Calculated properties

ordered Rb<sub>0.75</sub>K<sub>0.25</sub>I (space group Cmmm, #65) by SCAN+rVV10 → volume 47 Å³ per atom
ordered Ba<sub>0.75</sub>Ca<sub>0.25</sub>Te (space group Cmmm, #65) by PBEsol+D3(BJ) → E<sub>form</sub> -1.8 eV per atom
intermetallic Ni<sub>3</sub>PdIn<sub>4</sub> (space group Im-3m, #229) by HSE12 (remark: without LO-TO splitting) → ω<sub>max</sub>(Γ) 207 1/cm
KN3 (space group R-3m), +4.5% shear strain between [1-100] and [11-20] by r²SCAN → ΔE vs. the undeformed cell 0.656 meV/atom, shear stress 0.230 GPa
LaCuGa6 (space group P4/mmm), on the lattice of LaAgGa6 by HSE03 → electronic DOS in a window of about ±0.2 eV centered on the Fermi energy 0.197 states/eV per atom
intermetallic Hf<sub>4</sub>AgCu (space group P4/mmm, #123) by HSE06 → volume 20 Å³ per atom
SrSnP (strontium tin phosphide) (space group P2<sub>1</sub>/m, #11) by r²SCAN → calculated bandgap energy 0.0 eV; vs observed: SrSnP (P4/nmm): band gap 0 eV (a metal, no gap)
AgAl2O3I (space group Cm) by HSE06 (remark: doubtful: it includes the strain energy of another functional's geometry) → E<sub>form</sub> -1.9 eV per atom
intermetallic ZrMnZn<sub>4</sub> (space group F-43m, #216) by HSE12s → electronic DOS in a window of about ±0.2 eV centered on the Fermi energy 0.777 states/eV per atom, spin polarisation in the vicinity of the Fermi level -36.37 %, largest single-site spin moment (m<sub>max</sub>) 4.519 μ_B
AsCa<sub>2</sub>Ge<sub>4</sub>P<sub>3</sub> (space group Pm, #6), +2.25% shear strain between [010] and [001] by r²SCAN+rVV10 → electronic DOS in a window of about ±0.2 eV centered on the Fermi energy 0.060 states/eV per atom, ΔE vs. the undeformed cell 2.263 meV/atom, shear stress 1.542 GPa
Y2Cu3Zn (space group R-3m) by N12 → volume 17 Å³ per atom
Al<sub>4</sub>BSb<sub>5</sub> (space group Imm2, #44) by PBEsol → bulk modulus B<sub>0</sub> 59 GPa
Zn2PAt (space group I-42d) by PBEsol → elastic stiffness coefficient c<sub>13</sub> 38.87 GPa, elastic stiffness coefficient c<sub>33</sub> 68.68 GPa, elastic stiffness coefficient c<sub>44</sub> 26.52 GPa, Poisson's ratio (Voigt–Reuss–Hill average) 0.316, longitudinal wave velocity of the polycrystalline aggregate 3.473 km/s, v<sub>t</sub> (polycrystal) 1.802 km/s
BrS (space group Aea2, #41), at 6 GPa by HSE06+D3 (remark: without LO-TO splitting) → ω<sub>max</sub>(Γ) 556 1/cm
Mg2Zn4S3Se3 (space group P2/m) by HSE06 → calculated lowest direct band-gap energy E<sub>dir</sub> 1.096 eV
Al<sub>3</sub>AsInPSb<sub>2</sub> (space group Cm, #8) by PBEsol → E<sub>form</sub> -0.2 eV per atom